With PBE+D3(BJ), we obtain for the point defect In_Pd in Pd3P2S8 (P-3m1) (x_In = 11.1%) a unit cell dimension a of 6.775 angstrom, a cell parameter along the c axis of 7.317 angstrom, an average nearest-neighbor distance at the 4-coordinate dopant site of 2.764 angstrom and a volume change per atom of 0.927 %. With PBE+D3(BJ), we obtain for a two-dimensional (2D) nanosheet of 4H-CdI2 (1-layer slab) a CBM depth below vacuum of 3.85 eV. Calculations on a two-dimensional (2D) nanosheet of Bi2Te3 (R-3m) (1-layer slab) with PBE+D3(BJ) yield a formation energy from the elements of -0.14 eV atom⁻¹. With DFT-PBEsol, we obtain for the (010) face of Fe3Ni (Cmmm) (thickness t = 5.8 Å) a near-Fermi-level density of states (DOS, window half-width ≈ 0.2 eV) of 0.915 states/eV per atom, a spin polarisation in the vicinity of the Fermi level of -53.57 % and a maximum site-projected spin moment of 2.743 μB. Calculations on the (100) face of t-HfO2 (thickness t = 19.5 Å) with DFT (LDA) yield a γ_surf of 1.61 J/m^2. Calculations on the (010) face of ordered Ga1.5Al0.5S3 (Cm) (thickness t = 7.3 Å) with PBE+D3 (remark: doubtful: the cells may differ in a second way, such as a distortion that only some of them made, so their differences needn't come from the stated change) yield a CBM depth below vacuum of 3.90 eV. Calculations on MgCdZnO3 (P-3m1) with SevenNet-l3i5 (machine-learned potential) yield a formation energy from the elements of -1.64 eV atom⁻¹. Calculations on ordered Hf0.25Zr0.75O2 (I-42m) with SevenNet-0 (machine-learned potential) yield a mean atomic volume of 11.6 Å³/atom. With DFT-PBEsol, we obtain for the point defect Se_Sb in In3As2Sb (I-4m2) (on 1 of 5 sublattice sites) (remark: doubtful) a substitution energy E_sub of -0.75 eV. With r2SCAN+rVV10, we obtain for Zr2N (P42/mnm) a near-Fermi-level density of states (DOS, window half-width ≈ 0.4 eV) of 0.459 states/eV per atom. Calculations on a two-dimensional (2D) nanosheet of Janus SnSSe (3-layer) with HSE06@PBE yield a calculated energy gap of 1.27 eV. When SnSSe (alloy, P-3m1) is measured, the band gap is 1.59 eV (nanostructure, diffuse reflectance). Calculations on the point defect B_Si (site 6 of 9) in ordered Ge0.1Si0.9 (Cm) (x_B = 11.1%) with GFN1-xTB (tight binding) yield a calculated width of the largest electronic gap close to EF of 0.273 eV and a calculated energy of the lowest unoccupied state relative to the highest occupied state of 0.000 eV.